Calculated properties

Al2 As2 In2 P1 Sb1 (P1), P1 chemical order, 67% hetero-pairs by DFT-r2SCAN -> mean electron mass 0.11 m_e
Cu2 S4 Ta1 Tl1 (Ama2), +2.4% (001) biaxial strain by HSEsol -> theoretical smallest direct gap 2.779 eV
In1 Sc1 Se3 (P63/mmc) by SevenNet-0 (machine-learned potential) (remark: without LO-TO splitting) -> top optical phonon 255 cm-1
potassium sodium niobate (R3) by PBE0@PBE -> theoretical smallest direct gap 4.924 eV
hexagonal-diamond Ge (P63/mmc) by DFT-r2SCAN -> volume 22.9 Å³/atom; vs lab value: Ge (Fd-3m): volume = 22.63 Å³/atom (diffraction)
titanium(III) oxychloride, two-dimensional (2D) nanosheet by optB86b-vdW -> work function 5.31 eV
Cd1 F4 Mg1 (Cmmm) by HSE06@PBE -> theoretical smallest direct gap 6.521 eV
Cs2 I6 K1 Sb1 (Fm-3m) by DFT-PBE -> mean electron mass 0.40 m_e
O4 Sn3 Zn1 (Cm) by DFT-PBEsol (remark: doubtful) -> hole mass (harmonic mean over directions) 3.661 m_e
Ge1 O8 Si3 (Immm) by DFT-PBEsol -> volume 8.2 Å³/atom
Al8 As1 P7 (Cm) by HSE06@PBE -> theoretical smallest direct gap 1.298 eV
Ge1 Mg1 Se2 (P3m1) by PET-MAD-S 1.6 (machine-learned potential) -> lowest optical phonon at the zone centre (negative if imaginary) 82.34 cm⁻¹
Cu1 Ni2 Zn1 (Fm-3m) by DFT-PBEsol -> bulk modulus 184 GPa
Ge1 Mg2 N4 Sn1 (Pc), uniaxial [001] strain of +2%, laterally clamped by DFT-PBEsol -> mean distance to the nearest neighbour 1.954 Å, shortest distance from Mg to its first shell of neighbours 2.080 Å, longest distance from Mg to its first shell of neighbours 2.145 Å
Ge1 Ni2 Si1 (Pmm2) by DFT-PBE -> volume 12.6 Å³/atom
Nb2 Re1 S8 W1 (P-6m2) by optB86b-vdW -> density of states within about 0.4 eV of the Fermi level 0.525 states/eV per atom
CuCo4AlSe8 (F-43m) by MACE-MPA-0 (machine-learned potential) -> volume 18.5 Å³/atom
B2 HfCo (Pm-3m) by DFT (LDA) (remark: doubtful; without LO-TO splitting) -> top optical phonon 176 cm-1
Al1 As8 In7 (Pmm2), +3% (001) biaxial strain by RPBE+D3 -> theoretical band gap 0.00 eV
NbCrN2 (P4/mmm) by DFT-r2SCAN -> net moment 0.64 μB/atom
Ga1 In2 P3 (Imm2) by DFT-PBEsol -> volume 23.5 Å³/atom
iron platinum (Imm2), [100]–[010] shear strain: +5.4% by MEAM (force field) -> energy relative to the unstrained cell 11.48 meV/atom, shear stress 5.124 GPa
Ba2CdHgSe4 (Pmn21) by HSE06@PBE -> theoretical band gap 1.78 eV
Ge2 Mg1 Ni2 O8 (P-3c1) by PBE+U -> net moment 0.00 μB/atom